Simulation summary

AlInGa6As8 [I-42m]
functional: PET-OMat-S (machine-learned potential)
average volume per atom: 24.5 A^3/atom

ordered NbAs0.5P0.5 [Imm2]
functional: LDA
maximum first-shell bond length around phosphorus: 2.532 Å

Ru-Cu-Al compound RuCu3Al8 [C222]
functional: PET-MAD-S 1.6 (machine-learned potential)
ΔHf: -0.24 eV/atom

alpha-Sn
functional: WC
remark: without LO-TO splitting
highest optical phonon frequency at Γ: 183 cm^-1
measured: Sn (diamond cubic (alpha-Sn), Fd-3m): highest zone-centre phonon 198 cm⁻¹ (film, 300 K, Raman spectroscopy)

K3TaO8 (potassium tantalum oxide) [I-42m]
functional: HSE06@PBE
calculated smallest direct gap: 5.749 eV

dhcp Al [P6_3/mmc], +2% biaxial strain in the (0001) plane
functional: PET-OMat-S (machine-learned potential)
average volume per atom: 16.8 A^3/atom
measured: unstrained Al (Fm-3m): volume 16.41 Å³/atom (diffraction)

zinc-blende BP [F-43m], +2.25% biaxial strain in the (001) plane
functional: GGA-PBE
remark: without LO-TO splitting
highest optical phonon frequency at Γ: 774 cm^-1
measured: unstrained BP (zinc blende, F-43m): highest zone-centre phonon 794 cm⁻¹ (300 K, Raman scattering)

NaVAs2O7 [C2]
functional: r²SCAN
magnetization M: 0.18 μB/atom

Rb2In2V2O7 (rubidium indium vanadium oxide) [P-31m]
functional: r²SCAN
maximum atom-resolved spin moment: 1.820 μ_B

PtSi5C5Sn [P3m1], +2.4% uniaxial strain along [1-100], other dimensions held
functional: GGA-PBEsol
average nearest-neighbor distance: 1.940 Å
shortest bond length from C to its first coordination sphere: 1.848 Å
maximum first-shell bond length around carbon: 2.180 Å

β-LiPb [Pm-3m]
functional: PBE+D3(BJ)
stiffness matrix element C44: 17.62 GPa
ν_VRH: 0.334
polycrystalline longitudinal sound velocity: 2.627 km/s
transverse elastic wave velocity in the polycrystal: 1.313 km/s
Debye temperature from elastic constants: 158.5 K

GeSi2O6 [C2], +1.5% shear strain between [100] and [010]
functional: HSE06@PBE
calculated smallest direct gap: 6.670 eV

ZrHfMo4N6 (zirconium hafnium molybdenum nitride) [P-3m1], -1% uniaxial strain along [0001]
functional: PET-MAD-S 1.6 (machine-learned potential)
average volume per atom: 10.7 A^3/atom

L10 TiGa [P4/mmm], -2.4% uniaxial strain along [001]
functional: MACE-MPA-0 (machine-learned potential)
remark: without LO-TO splitting
highest optical phonon frequency at Γ: 253 cm^-1

Mn6PtGe2O9 [Fm-3m]
functional: PBE+U
unit-cell edge length a: 10.09 Å

ordered Ga1.5Al0.5O3 [Cm], +1% biaxial strain in the (001) plane
functional: GGA-PBE
strain-induced change in total energy: 1.924 meV atom⁻¹
average in-plane normal stress (+ tensile, − compressive): 3.244 GPa

GeSiN2 [P-6m2]
functional: GGA-PBEsol
calculated energy band gap: 0.00 eV

ScIn2GaO6 [R3]
functional: MACE-MPA-0 (machine-learned potential)
bulk modulus: 164 GPa

Mo2N (molybdenum nitride) [I4_1/amd], +1.5% biaxial strain in the (001) plane
functional: PET-OMAD-S (machine-learned potential)
strain-induced change in total energy: 7.708 meV atom⁻¹
average in-plane normal stress (+ tensile, − compressive): 6.994 GPa

NbCrCN [P3m1]
functional: GGA-PBE
average volume per atom: 9.8 A^3/atom

MgHg3Zn2S6 (magnesium mercury zinc sulfide) [P3m1]
functional: PET-MAD-S 1.6 (machine-learned potential)
average volume per atom: 23.3 A^3/atom

α-Ga4GeO8, -2% biaxial strain in the (010) plane
functional: GGA-PBEsol
average volume per atom: 10.7 A^3/atom
measured: unstrained Ga4GeO8 (C2/m): volume 10.84 Å³/atom (diffraction)

L12 FeAu3
functional: GGA-PBEsol
remark: not the ground state
mass per unit volume: 16.80 g/cm³
average nearest-neighbor distance: 2.827 Å
unit-cell edge length a: 3.998 Å
mean bond length between the Fe site and its 12 nearest neighbours: 2.827 Å

HfNiTi2Si4 [P4/mmm]
functional: SevenNet-0 (machine-learned potential)
remark: doubtful: it relaxed to a cell whose proportions differ from the given one's by over 8%
average volume per atom: 14.3 A^3/atom